Computed values

ordered CdSi₀.₅Ge₀.₅P₀.₅As₁.₅ [P1, No. 1], at the lattice parameters of Zn₂SiGePAs₃ | WC | calculated Eg: 1.06 eV
Al₅Ir₄W [P4/mmm, No. 123] | HSE06 | calculated Eg: 0.00 eV
ordered Ga₀.₇₅Al₀.₂₅N [P4̄3m, No. 215], +1.6% uniaxial deformation along [001], cell otherwise fixed | DD-RSH-CAM | calculated smallest direct gap: 3.912 eV; vs measured: Ga0.75Al0.25N (alloy, P63mc): band gap 3.95 eV (film, 106 nm, 300 K, spectroscopic ellipsometry)
AuAs [P21/m] | HSE06 | electronic density of states near the Fermi level (within about 0.2 eV): 0.374 states/eV per atom | average electron speed at the Fermi level: 11.58 10⁵ m/s
copper(I) dicyanamide [Cmcm, No. 63], (001) biaxial strain, ε = -1% | r2SCAN+D3(BJ) (remark: doubtful: two programs disagree under rVV10) | lowest Γ-point phonon frequency excluding acoustic modes (imaginary reported as negative): 10.90 cm⁻¹
CuInSnTe3Se [P1] | HSE06 (remark: without LO-TO splitting) | maximum zone-center phonon frequency (no LO-TO splitting): 213 cm⁻¹
In3Al2NSb4 [R3m] | r2SCAN | crystallographic density Dx: 5.221 g/cc | mean nearest-neighbour (NN) spacing: 2.516 Å | lattice parameter a: 4.324 Å | cell length c: 53.01 Å | mean bond length between the N site and its 4 nearest neighbours: 2.368 Å
W₄TaTi [Cmmm, No. 65] | PBEsol | electronic density of states near the Fermi level (within about 0.2 eV): 0.656 states/eV per atom | Voigt–Reuss–Hill shear modulus: 104.8 GPa | Young's modulus (Voigt–Reuss–Hill average): 276.7 GPa | ν (Hill average): 0.321 | polycrystalline longitudinal sound velocity: 4.865 km/s | transverse acoustic velocity vT in polycrystalline form: 2.500 km/s
Cd2ZnSe2Te [I-4m2] | PBEsol | atomic volume: 27.9 A^3/atom
CaPtWO6 [P312] | LDA | calculated smallest direct gap: 2.010 eV
Au4SnSiS6 [Cm] | SevenNet-0+D3(BJ) (machine-learned potential) (remark: without LO-TO splitting) | maximum zone-center phonon frequency (no LO-TO splitting): 462 cm⁻¹
ordered Ba₀.₅Sr₀.₅Cu₂O₂ [I4̄m2, No. 119] | PBEsol | formation enthalpy: -1.41 eV/atom
MgSrSi₃ [I4̄m2, No. 119], at the lattice parameters of SrMgAl₃ | rSCAN | calculated Eg: 0.00 eV
Pt4SeS3 [I-42m] | PET-OMAD-S (machine-learned potential) | Voigt–Reuss–Hill shear modulus: 25.55 GPa | Young's modulus (Voigt–Reuss–Hill average): 71.55 GPa | maximum zone-centre vibrational frequency of the computational cell: 433.3 cm⁻¹ | ν (Hill average): 0.400
Hf2TaSe3Te3 [P3m1], -4.5% biaxial strain in the (0001) plane, other dimensions held | rVV10 | calculated Eg: 0.00 eV
ScGa₄YN₆ [P3m1, No. 156] | SevenNet-l3i5 (machine-learned potential) (remark: without LO-TO splitting) | maximum zone-center phonon frequency (no LO-TO splitting): 659 cm⁻¹
dicalcium silicate [Fddd, No. 70] | r2SCAN | crystallographic density Dx: 3.119 g/cc | mean nearest-neighbour (NN) spacing: 1.829 Å | lattice parameter a: 6.139 Å | b: 9.808 Å | cell length c: 12.18 Å | mean bond length between the Ca site and its 6 nearest neighbours: 2.378 Å; vs measured: Ca2SiO4 (phase not stated): density 2.97 g/cm³ (293 K, approximate)
NbTaHf [Imma, No. 74] | PBEsol | bulk elastic modulus: 162 GPa
CdSrO₂ [Pnma, No. 62] | HSE06 | calculated Eg: 2.03 eV
ordered Mg₀.₅Zn₀.₅Se [P4̄m2, No. 115], shear strain of +0.75% between the [100] and [001] directions | PBEsol | E_strained − E_unstrained: 0.115 meV/atom | stress in shear: 0.197 GPa
rock-salt sodium bromide [Fm3̄m, No. 225], external pressure of 3 GPa | LDA | calculated Eg: 4.39 eV; vs measured: NaBr (NaCl structure, Fm-3m) at ambient pressure: band gap 7.5 eV
β-yttrium disilicate [C2/m, No. 12], (001) biaxial strain, ε = +1% | PBEsol | E_strained − E_unstrained: 1.639 meV/atom | mean in-plane stress σ∥ (positive = tensile): 2.019 GPa
In2SnS [I-42d] | PBEsol (remark: without LO-TO splitting) | maximum zone-center phonon frequency (no LO-TO splitting): 227 cm⁻¹
platinum digermanide [Pnnm, No. 58] | r2SCAN | atomic volume: 17.7 A^3/atom; vs measured: volume 17.39 Å³/atom (diffraction)